Calculated properties

At the r²SCAN+D4 level, Au1 Cu3 (R-3m, No. 166) shows a volume of 12.9 Å³/atom. Measurements on Au1 Cu3 (Pm-3m) find a volume of 13.08 Å³/atom (diffraction).

At the r2SCAN level, La2NiZnC (P4/mmm) shows a volume of 21.1 Å³/atom.